Within PBE+D3(BJ), H<sub>3</sub>OF (space group Pnma) is found to have a volume of 8 Å³ per atom. In experiments on it, the volume is 8.03 Å³/atom (diffraction).